AsGa4P2Sb (Cm) by r2SCAN => G_H 47.38 GPa, Hill-averaged Young's modulus 116.7 GPa, Poisson's ratio (Voigt–Reuss–Hill average) 0.231, empirically estimated Vickers hardness 7.155 GPa, v_L (polycrystal) 5.270 km s⁻¹
FeSi (P6/mmm) by PW91 => near-Fermi-level density of states (DOS, window half-width ≈ 0.2 eV) 0.709 states/eV per atom, spin polarization near the Fermi level -61.64 %, max. atomic spin moment m_s 1.210 μB
marcasite FeS2 by r2SCAN (remark: doubtful: it includes the strain energy of another functional's geometry) => formation energy per atom -0.5 eV/atom [experiment: formation enthalpy = -169.4 kJ/mol (marcasite, 298 K)]
Pd-Cd compound Pd2Cd (P63/mmc) by PBE => near-Fermi-level density of states (DOS, window half-width ≈ 0.4 eV) 0.617 states/eV per atom
Ni (Fm-3m), +1.6% uniaxial strain along [001] by RPBE => near-Fermi-level density of states (DOS, window half-width ≈ 0.2 eV) 1.675 states/eV per atom, ⟨v_F⟩ 2.781 10⁵ m/s, spin polarization near the Fermi level -80.40 %, max. atomic spin moment m_s 0.648 μB [experiment: unstrained Ni (Fm-3m): ordered moment = 0.6 μB (for Ni, reduced to saturation at 0 K)]
Ta-Mo-Cu-Al compound TaMoCuAl5 (P4/mmm), biaxially strained by -1% in the (001) plane by PBEsol => V/N 15 Å³/atom
ZrTi6N7 (C2/m), +1.5% biaxial strain in the (001) plane by PBEsol => near-Fermi-level density of states (DOS, window half-width ≈ 0.4 eV) 0.417 states/eV per atom, E(ε) − E(0) 7.945 meV/atom, half-trace of the in-plane stress tensor (compression negative) 8.735 GPa
lead zirconium oxide PbZrO3 (Pm-3m), with the lattice vectors of PbTiO3 by PBE => effective mass of electrons 0.24 m_e
Ge3N8Si3 (Pm), biaxially strained by +1.6% in the (001) plane by HSE06@PBE => computed energy band gap 4.6 eV
titanium tin sulfide TiSnS4 (P3m1) by PBE+D3(BJ) => formation energy per atom -0.9 eV/atom
C15 Mo2Zr (Fd-3m) by PBE => ρ_calc 8.518 g/cm³, avg. NN distance r_NN 2.847 Å, a 7.615 Å, ⟨d⟩ from the Mo site to its 6 NNs 2.692 Å [experiment: density = 8605 kg/m³, or 8.605 g/cm³ (C15 Laves, polycrystal, X-ray density), a = 7.587 Å (MgCu2 type (C15))]
CuAlTe2, sheet, +1.5% uniaxial strain in its plane, at right angles to a shortest lattice vector by PBEsol => E(ε) − E(0) 1.580 meV/atom, 2D uniaxial stress σ (positive in tension) 0.852 N/m
lanthanum bismuth aluminum oxide LaBiAl2O6 (P4/nbm) by PBE => hole effective mass (harmonic mean over directions) 1.032 m_e
rhombohedral B4C by r²SCAN+SOC => formation energy per atom -0.1 eV/atom [experiment: formation enthalpy = -71 kJ/mol (298 K)]
Al-Ag-Sn compound Al3AgSn (Cm), 5 GPa by PBEsol => V/N 17 Å³/atom
B1 AsLa by PBEsol (remark: without LO-TO splitting) => highest optical phonon frequency at Γ 130 cm-1
Ba4Cl3Mg2P3 (C2/m) by SevenNet-l3i5 (machine-learned potential) => V/N 32 Å³/atom
Au2PbSb2 (Cmcm) by PBE => lowest optical phonon frequency at Γ (imaginary shown as negative) -37.76 cm-1
HfTi7Si7Ge (Pm), at 1.5 GPa by r2SCAN => near-Fermi-level density of states (DOS, window half-width ≈ 0.4 eV) 0.357 states/eV per atom
GaSb3Se4Te2, isolated sheet by RPBE+D3 (remark: doubtful) => ionization potential 4.8 eV
AsBrMg2 (R3m), 8 GPa by PET-OMat-S (machine-learned potential) (remark: without LO-TO splitting) => highest optical phonon frequency at Γ 370 cm-1
lithium calcium nitride Li4CaN2 (I41/amd), biaxially strained by -1.2% in the (001) plane by SevenNet-l3i5 (machine-learned potential) => E(ε) − E(0) 1.595 meV/atom, half-trace of the in-plane stress tensor (compression negative) -1.678 GPa
BaTiO3 (P4mm), on the lattice of PbTiO3 by HSE06 => computed energy band gap 3.5 eV [experiment: unstrained BaTiO3 (tetragonal, P4mm): band gap = 3.3 eV]
IMnSbSe2 (C2/m), ferromagnetic (001) planes stacked antiferromagnetically by LDA => V/N 25 Å³/atom [experiment: IMnSbSe2 (C2/m): volume = 27.15 Å³/atom (153 K, diffraction)]
Cu2AlGaO4 (P-3m1) by r2SCAN => computed lowest direct band-gap energy E_dir 2.615 eV
hafnium titanium sulfide Hf3TiS8 (P-4m2) by PBE => computed lowest direct band-gap energy E_dir 0.377 eV
sulvanite-type Cu3TaTe4 by PET-MAD-S 1.6 (machine-learned potential) => V/N 26 Å³/atom
Br3Cl3Cs2Ge2 (Cm), 2 GPa by r²SCAN+D3(BJ) => hole effective mass (harmonic mean over directions) 0.034 m_e
γ-brass Co2Zn11 by PBEsol => computed energy band gap 0.0 eV
alpha-PbF2 (Pnma) by mBJ => computed lowest direct band-gap energy E_dir 5.901 eV [experiment: PbF2 (Fm-3m): band gap = 5.84 eV (298 K, reflectance)]
titanium bromide TiBr2, isolated sheet, with the lattice vectors of ZrBr2 by r2SCAN => computed energy band gap 0.3 eV
indium gallium aluminum phosphide In2GaAl2P5 (R3m) by r2SCAN => formation energy per atom -0.5 eV/atom